Computed values

At the r²SCAN level, Hf6SnBi2 [P-62m, #189] (uniaxial [0001] strain of +1.5%) shows a unit-cell edge length a of 7.620 Å, a c lattice constant of 4.105 Å, a theoretical density of 12.93 g/cm3, a mean NN distance of 2.903 Å, a smallest first-neighbour distance of bismuth of 2.921 Å and a distance from bismuth to the furthest atom in its first coordination sphere of 3.105 Å. At the r²SCAN level, CdO [Pm-3m] shows a unit-cell edge length a of 2.900 Å, a theoretical density of 8.746 g/cm3 and a mean NN distance of 2.511 Å. Experiment gives CdO (Fm-3m) a density of 8.15 g/cm³ (293 K, crystalline). According to optPBE-vdW, Ni2AgSn4 [R-3m] has a density of states within about 0.2 eV of the Fermi energy of 0.428 states/eV per atom. At the r²SCAN level, Fe7Al [I4/mmm] (+1.2% biaxial strain in the (001) plane) shows a net magnetization of 2.22 μB/atom. At the r²SCAN level, Ti5AlC2 [P-6m2, #187] shows an enthalpy of formation of -0.68 eV/atom. According to GGA-PBEsol, Pt4In3Ge [I4/mmm, #139] has a theoretical density of 14.55 g/cm3, a mean NN distance of 2.792 Å, a unit-cell edge length a of 4.622 Å, a c lattice constant of 12.79 Å and an average Ge-site bond length (8 nearest neighbors) of 2.782 Å. According to SevenNet-l3i5 (machine-learned potential), VNi2Si3 [Ibam, #72] has an atomic volume of 13.5 Å^3/atom. At the SevenNet-l3i5 (machine-learned potential) level, CaAl2Sb [P4/mmm, #123] (remark: without LO-TO splitting) shows a top zone-centre optical mode of 225 1/cm. At the r²SCAN level, YNi2In [P6_3/mmc, #194] shows an enthalpy of formation of -0.42 eV/atom. According to HSE, Sn3Te4 [R-3m, #166] (+1.5% biaxial (0001) strain at constant perpendicular cell length) has a calculated E_gap of 0.00 eV. According to r²SCAN, FePt [Pm-3m] (remark: not the ground state) has a theoretical density of 14.68 g/cm3, a mean NN distance of 2.642 Å, a unit-cell edge length a of 3.050 Å and a shortest Pt–X distance (X any atom) of 2.642 Å. As measured, FePt (P4/mmm) has a density of 15.5 g/cm³ (equiatomic permanent-magnet alloy). According to PBE+U, Mg4Fe6MoO16 [Fmm2, #42] has an enthalpy of formation of -2.09 eV/atom. At the GGA-PBEsol level, Fe7Pt2Ni5 [P4/mmm, #123] shows an atomic volume of 11.7 Å^3/atom. At the r²SCAN+D3(BJ) level, C4H8CuN2O4 [P2_1/c, #14] (4 GPa) shows a net magnetization of 0.05 μB/atom. At the MACE-MPA-0 (machine-learned potential) level, La6SbBi5 [C2/m, #12] (+1.5% strain along [100], no Poisson relaxation) shows an E_strain of 2.240 meV/atom and a σ (uniaxial, tension positive) of 1.281 GPa. According to GGA-PBEsol, kyanite (Al2SiO5) [P-1, #2] (-1.2% (100) biaxial strain) has an orientationally averaged effective hole mass (harmonic average) of 2.236 mₑ, an E_strain of 3.710 meV/atom and an average in-plane stress (tensile positive) of -5.041 GPa. At the GGA-PBEsol level, RuPt2AgRh4 [R-3m, #166] shows an enthalpy of formation of 0.36 eV/atom. According to HSE, magnesium aluminate spinel has an atomic volume of 9.4 Å^3/atom. As measured, MgAl2O4 (Fd-3m) has a volume of 9.87 Å³/atom (diffraction). According to CHGNet 0.3.0 (machine-learned potential), SbFeO3 [R3c] (remark: not the ground state) has a lowest zone-center optical phonon frequency (negative if imaginary) of 76.47 1/cm. At the AM05 level, Ca3Sc2O7 [I4/mmm, #139] (remark: doubtful: the average over energy may be far from the value at the Fermi level itself, and can even change the other way) shows a density of states within about 0.4 eV of the Fermi energy of 0.842 states/eV per atom. According to rVV10, C12H12I4CuN2 [P-1] (remark: doubtful: a missing or small moment may come from starting with too little spin, or none) has a calculated E_gap of 0.00 eV. According to GGA-PBEsol, MgBe3Se4 [P-43m, #215] (+3% (001) biaxial strain) has a conduction-band effective mass of 0.45 mₑ. According to DFT-LDA, CdMg4SeTe4 [Imm2, #44] has an atomic volume of 31.5 Å^3/atom. At the AM05 level, PuNi3 [Pm-3m] (remark: doubtful) shows a density of states within about 0.2 eV of the Fermi energy of 2.943 states/eV per atom, a spin polarization ratio near the Fermi energy of 96.81 % and a largest atomic spin magnetic moment of 4.416 Bohr magnetons. At the PET-OMat-S (machine-learned potential) level, Au3Ge [Pm-3m, #221] (remark: without LO-TO splitting) shows a top zone-centre optical mode of 127 1/cm. At the r²SCAN level, Co2NiAl5 [I4mm, #107] (uniaxial [100] strain of +1.2%) shows a density of states within about 0.2 eV of the Fermi energy of 0.473 states/eV per atom, an E_strain of 0.311 meV/atom and a σ (uniaxial, tension positive) of 1.195 GPa. According to AM05, Co2O3 (cobalt(III) oxide) [Ia-3, #206] (fixed Mn2O3 cell) has a net magnetization of 0.60 μB/atom. At the GFN1-xTB (tight binding) level, Al3P2As [P3m1, #156] shows a shear modulus (VRH average) of 34.53 GPa, a Young's modulus E in the Hill approximation of 88.83 GPa, a second-order elastic constant C11 of 123.6 GPa, a second-order elastic constant C12 of 46.45 GPa, a second-order elastic constant C13 of 38.03 GPa and a second-order elastic constant C33 of 131.4 GPa. At the HISS level, VWS3Se [P3m1, #156] shows a net magnetization of 0.17 μB/atom. At the HSE level, Rb2O8IBr [I-4m2, #119] (fixed Cs2O8IBr cell) shows a calculated minimum vertical band gap of 4.709 eV. According to r²SCAN, Mg3Y3RhAgCu [P-6, #174] (remark: doubtful) has a density of states within about 0.2 eV of the Fermi energy of 0.784 states/eV per atom. According to SOGGA11, Pb3Sn2CdTe6 [C2/m, #12] (0.5 GPa) has an atomic volume of 31.2 Å^3/atom.